Computed values

## Cd₄HgSe₅TeZn [Cm, monoclinic]
Stillinger-Weber (force field) results
V/N: 27.8 Å³ per atom

## As₂BaIrRu [I4̄m2, tetragonal]
DFT-r2SCAN results
V/N: 21.6 Å³ per atom

## Hf4GaGeC2 [P-6m2]
DFT-PBEsol results
V/N: 15.7 Å³ per atom

## GeHf₄Si₃Ti₂ [Cm, monoclinic]
DFT-HSE06 results
V/N: 17.6 Å³ per atom

## CdHg₄S₅ [Cm, monoclinic]
DFT-r2SCAN results
V/N: 25.9 Å³ per atom

## NNbO [I4₁md, tetragonal]
OFR2 results
V/N: 13.1 Å³ per atom
expt.: NNbO (P21/c): volume 10.65 Å³/atom (diffraction)

## MgNiO₃ [Pnma, orthorhombic]
r2SCAN+rVV10 results
V/N: 8.7 Å³ per atom

## Cs2LiAgCl4 [P4mm]
r2SCAN+D3(BJ) results
V/N: 29.4 Å³ per atom

## Zr5TiSi4 [P4/m]
SG4 results
V/N: 17.8 Å³ per atom

## Ba₃Co₂CuLa₆ [P3̄1m, trigonal]
DFT-r2SCAN results
V/N: 38.2 Å³ per atom

## SSb₄Se₃Te₄ [P1, triclinic]
DFT-HSE06 results
remark: doubtful: this method may have relaxed the cell to another structure than the given one
V/N: 32.6 Å³ per atom

## SrRhGa [P4/nmm]
DFT-r2SCAN results
V/N: 23.9 Å³ per atom

## Sb₂Zn₃ [P1̄, triclinic]
PET-OMat-S (machine-learned potential) results
V/N: 26.3 Å³ per atom

## TiO [Fm-3m]
DFT-PBEsol results
V/N: 9.5 Å³ per atom
expt.: volume 9.89 Å³/atom (diffraction)

## Ca₆Mg₂O [Fm3̄m, cubic]
DFT-r2SCAN results
V/N: 29.8 Å³ per atom

## MnV₂Zr [Immm, orthorhombic]
MACE-MPA-0 (machine-learned potential) results
V/N: 14.7 Å³ per atom

## Ag₇Au₂ [P6̄2m, hexagonal]
DFT-r2SCAN results
V/N: 17.5 Å³ per atom

## Hf₃S₃Se₂Te [Cm, monoclinic]
HSE06+D3 results
V/N: 25.3 Å³ per atom

## GeMn₂Si₃ [Amm2, orthorhombic]
DFT-r2SCAN results
V/N: 12.0 Å³ per atom

## CaIr₂ScTa [I4̄m2, tetragonal]
DFT-PBEsol results
V/N: 20.5 Å³ per atom

## AlAs₂In₂Sb [Cm, monoclinic]
DFT-HSE06 results
V/N: 28.5 Å³ per atom

## Ti4C2SbP [P-6m2]
DFT-PBEsol results
V/N: 13.4 Å³ per atom

## AgPdSr₂ [P2₁/m, monoclinic]
PET-OMat-S (machine-learned potential) results
V/N: 29.8 Å³ per atom

## Sc₄SeTe₃ [C2/m, monoclinic]
PET-MAD-S 1.6 (machine-learned potential) results
V/N: 24.2 Å³ per atom

## Pt₂Th [I4/mmm, tetragonal]
DFT-r2SCAN results
V/N: 21.1 Å³ per atom

## CSi [P4₂/mnm, tetragonal]
DFT-HSE06 results
V/N: 10.7 Å³ per atom
expt.: CSi (24-layer polytype, R3m): volume 10.37 Å³/atom (diffraction)

## La2TaNbO8 [C2]
optB88-vdW results
V/N: 14.0 Å³ per atom

## Ni₄O₈SiSn [F4̄3m, cubic]
DFT-r2SCAN results
V/N: 10.2 Å³ per atom

## VMo [Pmmn]
DFT-PBEsol results
V/N: 14.1 Å³ per atom

## Pb₈ScZr₇ [Cm, monoclinic]
DFT-r2SCAN results
V/N: 24.6 Å³ per atom

## LaSn₆V₆ [P6/mmm, hexagonal]
DFT-PBEsol results
V/N: 18.5 Å³ per atom

## Ni₇V [Amm2, orthorhombic]
SevenNet-l3i5 (machine-learned potential) results
V/N: 10.9 Å³ per atom